crystal	symmetry	case	method	remark	calculated band gap [eV]	experiment
Ta2O5 (110)	No. 65	7.3 Å thin film	HSE06@PBE	-	4.67	bulk Ta2O5 (phase not stated): band gap = 4.0 eV
BaLiTeF	P4/nmm	(100) surface, 6.7 Å film	PBE0@PBE	-	3.04	-
rhombohedral GeSe	-	isolated sheet, 2L	HSE06@PBE	-	1.54	GeSe (Pnma): band gap = 1.26 eV (nanostructure, 4 layers, diffuse reflectance)
PdAl2 (311)	No. 225	3.6 Å thin film	DFT (LDA)	-	0.00	-
NaLiNb2O6	No. 146	-	hybrid DFT (HSE06)	-	5.61	-
Mg3SSeTe	P3m1	(11-20) surface, 4.2 Å film	HSE06@PBE	-	3.77	-
K2CuAs	No. 63	-	hybrid DFT (HSE06)	-	1.73	-
ZnSe (110)	-	10.0 Å thin film	SCAN	-	2.29	bulk ZnSe (F-43m): band gap = 2.8 eV (bulk)
wurtzite AlP	P63mc	(11-20) surface, 9.7 Å film	HSE06@PBE	-	2.68	bulk AlP (F-43m): band gap = 2.45 eV (300 K)
CdZn4S3Se2	No. 8	-	DFT (r2SCAN)	-	1.97	-
Al2PAs (11-20)	No. 160	17.7 Å thin film	HSE06@PBE	-	1.66	-
Ti3Ta2NbC6 (100)	No. 12	9.3 Å thin film	DFT-PBEsol	-	0.00	-
ScN	-	(001)-cut slab, thickness ~14 Å, Ti replacing the outermost Sc atoms	DFT-PBE	-	0.00	-
NaLi3F4	Pm-3m	-	HSE06@PBE	-	9.79	-
1T-NiTe2	P-3m1	(11-20) surface, 7.7 Å film	DFT (r2SCAN)	-	0.00	bulk NiTe2 (P-3m1): band gap = 0 eV (a metal, no gap)
SnSi11	No. 25	-	HSE06@PBE	-	0.75	-
CdMg3O4	No. 8	-	HSE06@PBE	-	3.23	-
CsCl-type MgAu (110)	-	6.9 Å thin film	DFT-PBE	-	0.00	-
rutile ZnF2 (110)	No. 136	10.0 Å thin film	DFT-PBEsol	-	2.98	bulk ZnF2 (P42/mnm): band gap = 7.0 eV
GeSb2Te4	No. 160	-	DFT (LDA)	-	0.17	-
HfZrSi2 (100)	No. 31	5.6 Å thin film	DFT (r2SCAN)	-	0.00	-
TaIrTe4	Pmn21	-	hybrid DFT (HSE06)	doubtful: the step to a band edge, which was taken from another method's bands, may not hold here	0.00	-
Na2LiGaAs2 (110)	No. 64	9.2 Å thin film	HSE06@PBE	-	1.30	-
beta-quartz GeO2	P6222	-	hybrid DFT (HSE06)	-	5.24	GeO2 (rutile, P42/mnm): band gap = 4.6 eV